Simulation summary

lanthanum chromium triantimonide in Pbcm; r2SCAN (remark: doubtful: it includes the strain energy of another functional's geometry); ΔE_f: -0.64 eV/atom
AgLi7O4 in P2/m; WC; computed bandgap energy: 2.05 eV
TiZr2Ta5Si4 in Cmm2, -3% uniaxial strain along [010]; r2SCAN (remark: doubtful); strain energy per atom: 14.72 meV per atom
zinc-blende aluminum nitride, biaxial ε_∥ = +0.8%, (110) plane; PBEsol; computed min. direct gap: 3.764 eV [measured: AlN (F-43m): smallest direct gap 5.93 eV (film, spectroscopic ellipsometry)]
4H-gallium selenide, +1% strain applied along the [11-20] axis; HSE06@PBE; computed bandgap energy: 1.60 eV [measured: GaSe (P63mc): band gap 2.3 eV (film, 3 layers, 77 K, scanning tunnelling spectroscopy)]
Heusler VCo2Si; LDA; density of states within about 0.2 eV of the Fermi energy: 0.987 states/eV per atom; average Fermi velocity: 1.883 10⁵ m/s; spin polarization near the Fermi level: 32.42 %; largest local spin magnetic moment μ_spin: 1.012 Bohr magnetons
Cd1 La2 Mo1 O6 in R-3, -3% biaxial strain in (0001), no Poisson relaxation; PBEsol; avg. NN distance r_NN: 2.065 Å; smallest first-neighbour distance of lanthanum: 2.296 Å; longest La bond length in the first coordination shell: 2.296 Å
hcp strontium in P63/mmc; rev-vdW-DF2; mean atomic volume: 55.4 A^3/atom [measured: Sr (Fm-3m): volume 56.32 Å³/atom (diffraction)]
bct tin in I4/mmm; r2SCAN (remark: doubtful: it relaxed to a cell whose proportions differ from the given one's by over 8%); density of states within about 0.2 eV of the Fermi energy: 0.504 states/eV per atom; average Fermi velocity: 15.96 10⁵ m/s; Hill shear modulus: 11.51 GPa; E_Hill: 32.07 GPa; elastic stiffness constant C11: 59.71 GPa; elastic stiffness constant C12: 37.65 GPa [measured: Sn (I41/amd): shear modulus 18.4 GPa (cast); Sn (β, I41/amd): Young's modulus 50 GPa (298 K)]
CoFe in I41/amd; PET-OMat-S (machine-learned potential); ΔE_f: 0.04 eV/atom
C1 Hf1 N2 Zr2 in P3m1; SevenNet-l3i5 (machine-learned potential); Hill shear modulus: 128.5 GPa; E_Hill: 327.8 GPa; elastic stiffness constant C11: 417.9 GPa; elastic stiffness constant C12: 168.8 GPa; elastic stiffness constant C13: 159.3 GPa; elastic stiffness constant C33: 382.7 GPa
Mo1 N2 V1 in Pmm2, using the NbVN2 cell parameters; PBEsol; density of states within about 0.2 eV of the Fermi energy: 0.494 states/eV per atom; average Fermi velocity: 3.658 10⁵ m/s
Hf1 La1 O6 Ta1 in P312; r2SCAN (remark: doubtful: it includes the strain energy of another functional's geometry); ΔE_f: -3.64 eV/atom
ordered Sr0.5Ba0.5ZrO3 in P4/mmm; r2SCAN; ρ: 5.739 g/cm3; avg. NN distance r_NN: 2.252 Å; a-axis lattice constant: 4.176 Å; lattice parameter c: 8.351 Å; mean Ba-site bond distance (CN = 12): 2.979 Å
Ga1 Mo4 S4 Se4 in Cm; PBEsol; magnetic moment: 0.06 μB per atom
HfWTaC3 in P3m1; PBE; density of states within about 0.2 eV of the Fermi energy: 0.340 states/eV per atom
Ag1 Ni1 Si4 in P4/mmm, at 6 GPa; revPBE (remark: doubtful: it relaxed to a cell whose proportions differ from the given one's by over 8%); density of states within about 0.2 eV of the Fermi energy: 0.405 states/eV per atom
Ge2 Ni3 Pt1 Si2 in Pm, -3% strain applied along the [001] axis; PBE; longest Ni bond length in the first coordination shell: 2.909 Å; average Poisson strain: 0.997 %
B1 N2 Sc1 in R3; PBE (remark: doubtful: it includes the strain energy of another functional's geometry); ΔE_f: -1.24 eV/atom
Hf5SiN8 in I-4; PET-OMat-S (machine-learned potential); elastic stiffness constant C11: -675.4 GPa; elastic stiffness constant C12: 961.5 GPa; elastic stiffness constant C13: 47.86 GPa; elastic stiffness constant C33: 188.6 GPa; elastic stiffness constant C44: 61.89 GPa
FeNiP2Br2 in Pm, -3.6% biaxial strain in the (001) plane; PBEsol; longest P bond length in the first coordination shell: 2.226 Å; out-of-plane strain normal to (001): 2.389 %
NaCsGeBr6 in F-43m; PBEsol+D3; wavenumber of the lowest-lying optical phonon at the Brillouin zone centre (negative if imaginary): -35.26 cm-1
Ag1 Au1 Cl2 O8 in R3m; PBE+D3(BJ); effective mass of electrons: 0.50 m₀
Fe4 O12 V3 Y1 in C2/m; PBE+U; a-axis lattice constant: 10.61 Å; b-axis lattice constant: 7.594 Å; lattice parameter c: 7.540 Å; β angle of the conventional unit cell: 134.7 deg